DFT results

HSE06@PBE run on CsBrF₆ (112̄0) surface [No. 148], 8.0 Å thick film finished: electron affinity = 3.99 eV
PBE+D3(BJ) run on InGaNAs [P3m1], (11-20) surface, 3.8 Å film (remark: doubtful: it includes the strain energy of another functional's geometry) finished: surface energy per unit area = 0.62 J/m²
PBEsol run on β-Co finished: net magnetization = 1.61 μB/atom; vs measured: saturation moment per atom 1.7 μB (fcc, bulk phase value)
PBEsol run on Rh₂Sn (010) surface [No. 62], 6.3 Å thick film finished: average nearest-neighbor distance ⟨d_NN⟩ = 2.619 Å, slab thickness between the outermost nuclei = 4.468 Å, minimum atomic pair distance r_min = 2.569 Å
PBE run on RuTi, (110) film, ~9 Å thick, outermost Ti replaced by Ta finished: workfunction = 4.69 eV
PBE+D3(BJ) run on HfZr2Se6 [P-3m1], Nb substituting for Zr, 25% Nb (remark: doubtful) finished: net spin magnetic moment per cell = 0.491 μB, highest spin magnetic moment among all atomic sites = 0.362 μB
LDA run on Al2Cu, (100) film, about 13 Å thick, with Ni for the outermost Cu finished: calculated E_g = 0.00 eV
HSEsol run on PbSnSSe (112̄0) surface [No. 160], 4.2 Å thick film finished: electron affinity = 3.25 eV
LDA run on BiTeI [No. 186], sheet, 1 layer thick finished: calculated E_g = 1.46 eV; vs measured: BiTeI (trigonal layered ambient-pressure phase, P3m1): band gap 0.38 eV
r2SCAN run on Au₃TaS₂Te₂ [No. 35], Mo_Ta defect, biaxially strained by -0.8% in the ordered crystal's own (010) plane, 1 out of 4 (remark: doubtful: it includes the strain energy of another functional's geometry) finished: substitution energy = 2.22 eV
PET-OMat-S+D3(BJ) (machine-learned potential) run on β-SiC finished: volume = 10.3 Å3/atom; vs measured: volume 10.35 Å³/atom (diffraction)
PBE run on NaCl-type LaSb finished: formation energy = -1.28 eV atom⁻¹; vs measured: formation enthalpy -261.1 kJ/mol, or -1.353 eV/atom (300 K, direct-reaction isoperibol calorimetry)
r2SCAN run on β-CoAl, Co_Al⁰ defect, 32-atom supercell finished: density of states within about 0.4 eV of the Fermi energy = 0.437 states/eV per atom, spin polarisation of the electronic states near the Fermi level = 27.84 %, net spin magnetic moment per cell = 6.715 μB, highest spin magnetic moment among all atomic sites = 2.179 μB
PBEsol run on ZrCuSiAs (100) surface [No. 129], 3.6 Å thick film finished: surface energy per unit area = 1.66 J/m²
PBEsol run on FeSb [No. 63], P_Sb defect, 1 out of 16 finished: cell length a = 3.919 Å, lattice parameter b = 6.740 Å, lattice parameter c = 4.993 Å, average bond length at the dopant site (6 nearest neighbors) = 2.343 Å, atomic volume change ΔΩ/Ω_0 = -1.905 %
PBE run on CrNbC₂ (112̄0) surface [No. 187], 7.3 Å thick film (remark: doubtful) finished: workfunction = 3.84 eV
r2SCAN+rVV10 run on Hf, (10-10) film, ~11 Å thick, outermost Hf replaced by Zr finished: density of states within about 0.2 eV of the Fermi energy = 1.258 states/eV per atom
PBE run on Si [No. 141], Siᵢ⁰ defect, referenced to the elemental phases, 32 atoms per supercell, biaxial ε_∥ = +1% in (001) finished: energy of formation = 3.69 eV
LDA run on Ge2SSe [Pmn21], Al substituting for Ge (next to 3 S), 1 in 16 finished: calculated widest band gap in the vicinity of the Fermi level = 0.660 eV, calculated energy of the lowest unoccupied state relative to the highest occupied state = 0.000 eV; vs measured: undoped Ge2SSe (alloy, Pnma): band gap 1.38 eV (polarised absorption and photoreflectance)
PBEsol run on TiCrP (101̄0) surface [No. 189], 22.0 Å thick film (remark: doubtful) finished: workfunction = 4.10 eV
PBE run on WAl₄ (110) surface [No. 87], 9.3 Å thick film finished: workfunction = 4.13 eV
PET-OMat-S+D3(BJ) (machine-learned potential) run on W₃MoS₄Se₄ [No. 6], Se_W⁰ defect (site 1 of 3), vs. pure elements, 24 atoms/cell finished: energy of formation = 5.05 eV
PBEsol run on TiNbMo2 [Imm2], (010) surface, 4.4 Å film finished: surface energy per unit area = 2.62 J/m²
PBE run on Hg₂SSe (112̄0) surface [No. 156], 6.4 Å thick film (remark: doubtful: it includes the strain energy of another functional's geometry) finished: surface energy per unit area = 0.12 J/m²